DFT results

BeMgNa2F6 (Fm-3m) was studied in G0W0@r2SCAN, where its least direct gap by G0W0 from r2SCAN equals 12.07 eV and its excess of the least direct gap over the band gap by G0W0 from r2SCAN equals 0.00 eV. Within G0W0@r2SCAN, LiClO4·H2O (P1) is found to have a least direct gap by G0W0 from r2SCAN of 10.45 eV and an excess of the least direct gap over the band gap by G0W0 from r2SCAN of 0.14 eV. SnCaSr2Se4 (Cm) (start: r²SCAN) was studied in G0W0@r2SCAN, where its least direct gap by G0W0 from r2SCAN equals 1.51 eV and its excess of the least direct gap over the band gap by G0W0 from r2SCAN equals 0.00 eV. AgYO2 (P63/mmc) was studied in G0W0@r2SCAN, where its least direct gap by G0W0 from r2SCAN equals 4.66 eV and its excess of the least direct gap over the band gap by G0W0 from r2SCAN equals 0.38 eV. Within G0W0@r2SCAN, Li7N2Br (R-3m) (start: r²SCAN) is found to have a least direct gap by G0W0 from r2SCAN of 2.99 eV and an excess of the least direct gap over the band gap by G0W0 from r2SCAN of 0.06 eV. In experiments on K2PdCl4 (P4/mmm), the optical gap is 1.83 eV (single crystal, 8 K, optical absorption). potassium tetrachloropalladate(II) (P4/mmm) (start: r²SCAN) was studied in G0W0@r2SCAN, where its least direct gap by G0W0 from r2SCAN equals 4.25 eV and its excess of the least direct gap over the band gap by G0W0 from r2SCAN equals 0.24 eV. Within G0W0@r2SCAN, strontium gallium tantalate (I4/m) (start: r²SCAN) is found to have a least direct gap by G0W0 from r2SCAN of 6.30 eV and an excess of the least direct gap over the band gap by G0W0 from r2SCAN of 0.00 eV. Within G0W0@r2SCAN, cesium hexachlorotantalate (F-43m) (start: r²SCAN) is found to have a least direct gap by G0W0 from r2SCAN of 5.63 eV and an excess of the least direct gap over the band gap by G0W0 from r2SCAN of 0.00 eV. Mg3LuRbSe5 (R3m) was studied in G0W0@r2SCAN, where its least direct gap by G0W0 from r2SCAN equals 4.03 eV and its excess of the least direct gap over the band gap by G0W0 from r2SCAN equals 0.28 eV. CsAsS2 (Cc) (start: r²SCAN) was studied in G0W0@r2SCAN, where its least direct gap by G0W0 from r2SCAN equals 4.36 eV and its excess of the least direct gap over the band gap by G0W0 from r2SCAN equals 0.12 eV. lithium tetrafluoroborate (P3121) was studied in G0W0@r2SCAN, where its least direct gap by G0W0 from r2SCAN equals 14.42 eV and its excess of the least direct gap over the band gap by G0W0 from r2SCAN equals 0.03 eV. Within G0W0@r2SCAN, NaKS (Pnma) is found to have a least direct gap by G0W0 from r2SCAN of 4.68 eV and an excess of the least direct gap over the band gap by G0W0 from r2SCAN of 0.00 eV. Within G0W0@r2SCAN, Na8Cd3S7 (Imm2) (start: r²SCAN) is found to have a least direct gap by G0W0 from r2SCAN of 3.65 eV and an excess of the least direct gap over the band gap by G0W0 from r2SCAN of 0.00 eV. Within G0W0@r2SCAN, Ga2CaN2 (P63/mmc) (start: r²SCAN) is found to have a least direct gap by G0W0 from r2SCAN of 2.48 eV and an excess of the least direct gap over the band gap by G0W0 from r2SCAN of 0.00 eV. AlCaRbF6 (F-43m) (start: r²SCAN) was studied in G0W0@r2SCAN, where its least direct gap by G0W0 from r2SCAN equals 12.19 eV and its excess of the least direct gap over the band gap by G0W0 from r2SCAN equals 0.00 eV. lithium metasilicate (C2/m) (start: r²SCAN) was studied in G0W0@r2SCAN, where its least direct gap by G0W0 from r2SCAN equals 10.86 eV and its excess of the least direct gap over the band gap by G0W0 from r2SCAN equals 0.32 eV. Within G0W0@r2SCAN, NbLiN2 (P21/m) (start: r²SCAN) is found to have a least direct gap by G0W0 from r2SCAN of 2.23 eV and an excess of the least direct gap over the band gap by G0W0 from r2SCAN of 0.20 eV. Within G0W0@r2SCAN, tetragonal scheelite lutetium niobate is found to have a least direct gap by G0W0 from r2SCAN of 5.94 eV and an excess of the least direct gap over the band gap by G0W0 from r2SCAN of 0.10 eV. As measured, CaS (Fm-3m) has a smallest direct gap of 5.34 eV (NaCl type, single crystal, 2 K, direct gap at X point). rock-salt calcium sulfide (start: r²SCAN) was studied in G0W0@r2SCAN, where its least direct gap by G0W0 from r2SCAN equals 5.33 eV and its excess of the least direct gap over the band gap by G0W0 from r2SCAN equals 0.91 eV. In the lab, CsGeI3 (R3m) shows a band gap of 1.6 eV. cesium germanium iodide (R3m) (start: r²SCAN) was studied in G0W0@r2SCAN, where its least direct gap by G0W0 from r2SCAN equals 1.43 eV and its excess of the least direct gap over the band gap by G0W0 from r2SCAN equals 0.00 eV. When Lu2O2S (P-3m1) is measured, the optical gap is 4.48 eV (at an unstated temperature, by diffuse reflectance, on a powder). Lu2O2S (P-3m1) was studied in G0W0@r2SCAN, where its least direct gap by G0W0 from r2SCAN equals 4.78 eV and its excess of the least direct gap over the band gap by G0W0 from r2SCAN equals 0.04 eV. KScF4 (Amm2) (start: r²SCAN) was studied in G0W0@r2SCAN, where its least direct gap by G0W0 from r2SCAN equals 11.03 eV and its excess of the least direct gap over the band gap by G0W0 from r2SCAN equals 0.12 eV.